PBE+D3(BJ) gives monoclinic Al6Ga2Te3Se5 in Pm an average volume per atom of 26.7 Å³/atom. Experiment gives W (Im-3m) a volume of 15.85 Å³/atom (298 K, diffraction). vdW-DF-cx predicts that body-centered cubic wolfram has an average volume per atom of 15.9 Å³/atom. When AgO (I41/a) is measured, the volume is 13.31 Å³/atom (diffraction). GGA-PBEsol gives tetragonal argentic oxide an average volume per atom of 13.2 Å³/atom. GGA-PBEsol predicts that trigonal Sc3Ga5BAl3N12 in P31m has an average volume per atom of 11.3 Å³/atom.